Calculated properties

Compound; Symmetry; System; measured; Functional; Remark; Result
GeHf3O8; Immm; -; -; HSE06; -; theoretical direct band gap 3.934 eV
intermetallic MnCoPt3Pd3; P-4m2; uniaxially strained by -3.6% along [001]; -; RPBE; -; total magnetic moment per atom 0.96 μB/atom
bct tin; I4/mmm; +1.2% (110) biaxial strain; -; LDA; -; "N(E) within ~0.2 eV of EF 0.511 states/eV per atom; mean Fermi velocity ⟨vF⟩ 15.54 10⁵ m/s; mean in-plane stress σ∥ (positive = tensile) 0.744 GPa"
indium gallium phosphide In5GaP6; P-4m2; uniaxially strained by -1% along [001]; -; PBEsol; -; "lattice parameter a 4.114 Å; unit-cell edge length c 17.25 Å; mass density 4.719 g/cm³; mean nearest-neighbour distance 2.499 Å; minimum first-shell distance around Ga 2.407 Å; longest Ga bond length in the first coordination shell 2.407 Å"
ordered Sc0.5Al0.5N; P4/mmm; -; -; PBEsol; -; cell volume per atom 9.9 Å³ per atom
MgZn4O5; Cm; +2% biaxial strain in the (100) plane; Zn0.8Mg0.2O (alloy, wurtzite, P63mc): optical gap 3.75 eV (film, 300 K, nominal composition, Mg fraction 0.1725 by EDX, Tauc plot of absorption); HSE06@PBE; -; theoretical E_gap 2.66 eV
cubic cesium lead bromide; Pm-3m; uniaxially strained by -1.2% along [110]; unstrained CsPbBr3 (Pnma): hole mass 0.26 m_e (angle-resolved photoelectron spectroscopy); PBEsol; -; "hole eff. mass (directional harmonic avg.) 0.133 m₀; strain-induced change in total energy 0.275 meV/atom; tension-positive uniaxial stress -0.168 GPa"
Re2SSe3; P-3m1; -; -; r2SCAN; doubtful: it includes the strain energy of another functional's geometry; heat of formation -0.15 eV atom⁻¹
intermetallic PtAg; P-6m2; uniaxially strained by +2.25% along [0001]; -; AM05; -; "N(E) within ~0.2 eV of EF 0.388 states/eV per atom; mean Fermi velocity ⟨vF⟩ 8.847 10⁵ m/s; strain-induced change in total energy 5.391 meV/atom; tension-positive uniaxial stress 5.309 GPa"
ordered ZnTe0.5S0.5; P-4m2; -; ZnTe0.5S0.5 (alloy): band gap 2.36 eV; PBE0; -; theoretical E_gap 2.50 eV
barium hafnium titanium oxide Ba3HfTi2O9; P4/mmm; uniaxially strained by +1% along [001]; -; PBE; -; "strain-induced change in total energy 0.958 meV/atom; tension-positive uniaxial stress 2.397 GPa"
GaAlNAs; P3m1; lattice fixed to that of GaAlNP; -; PET-MAD-S 1.6 (machine-learned potential); -; lowest zone-center optical phonon frequency (negative if imaginary) 122.8 1/cm
cesium rubidium nickel fluoride CsRb2Ni2F7; I4/mmm; -; -; PBE+U; -; highest spin magnetic moment among all atomic sites 1.830 μ_B
Ba2HgB2O6; R-3m; -; -; HSE06@PBE; -; theoretical direct band gap 3.383 eV
TiSn3O8; C2/m; -; -; PBEsol; -; theoretical E_gap 1.90 eV
magnesium cadmium zinc selenide MgCd2Zn3Se6; P31m; -; -; LDA; -; hole eff. mass (directional harmonic avg.) 0.261 m₀
ordered Sn0.5Si0.5O2; I4_1/a; -; -; PET-OMAD-S (machine-learned potential); -; cell volume per atom 9.8 Å³ per atom
MoN; P63mc; -; -; r²SCAN+rVV10; doubtful: it includes the strain energy of another functional's geometry; total energy with respect to the NiAs structure type 277.4 meV/atom
GeSe; Ibam; at 2 GPa; -; PET-OMat-S (machine-learned potential); -; enthalpy relative to the rock-salt phase 71.92 meV/atom
BaTiO3; Amm2; +1.5% uniaxial strain along [001], other dimensions held; BaTiO3 (P4mm): band gap 3.3 eV (n-type); LDA; -; theoretical E_gap 2.00 eV
barium iron tin oxide Ba2FeSnO6; Fm-3m; -; -; PET-OMat-S (machine-learned potential); -; lowest zone-center optical phonon frequency (negative if imaginary) 116.2 1/cm
Hf2ZrSSe5; P3m1; -; -; PBE+D3(BJ); -; "lattice parameter a 3.709 Å; unit-cell edge length c 18.05 Å; mass density 6.758 g/cm³; mean nearest-neighbour distance 2.646 Å; minimum first-shell distance around S 2.556 Å; longest S bond length in the first coordination shell 2.556 Å"
pyrochlore lutetium titanate; Fd-3m; (001) plane strained biaxially by -3%, remaining dimensions unchanged; -; HSE06; -; theoretical direct band gap 3.998 eV
manganese iron palladium boride MnFe2PdB2; Cmm2; +2% (100) biaxial strain; -; PBEsol; -; theoretical E_gap 0.00 eV
titanium platinum silicide TiPtSi; F-43m; -; -; PET-MAD-S 1.6 (machine-learned potential); -; cell volume per atom 16.8 Å³ per atom
mercury fluoride Hg2F; P-3m1; -; -; PBEsol; -; "N(E) within ~0.2 eV of EF 0.249 states/eV per atom; mean Fermi velocity ⟨vF⟩ 10.08 10⁵ m/s"
VSi5C6; P-4m2; uniaxially strained by +1.5% along [001]; -; AM05; -; N(E) within ~0.4 eV of EF 0.211 states/eV per atom
TaSbO5; I4mm; -; -; r2SCAN; -; electron effective mass 1.00 m₀
intermetallic BaMnPb2; I4/mmm; -; -; MACE-MPA-0 (machine-learned potential); without LO-TO splitting; highest phonon wavenumber at q = 0 (without LO–TO splitting) 145 1/cm
LuPtSn2; P4/mmm; -; -; r2SCAN; -; "N(E) within ~0.2 eV of EF 0.429 states/eV per atom; mean Fermi velocity ⟨vF⟩ 7.476 10⁵ m/s"
CaZrO2F2; R3m; -; -; PBEsol; -; theoretical direct band gap 4.170 eV
Ti3Nb2C2N3; R3m; +1.5% (0001) biaxial strain; -; MACE-MPA-0 (machine-learned potential); -; "strain-induced change in total energy 6.744 meV/atom; mean in-plane stress σ∥ (positive = tensile) 6.832 GPa"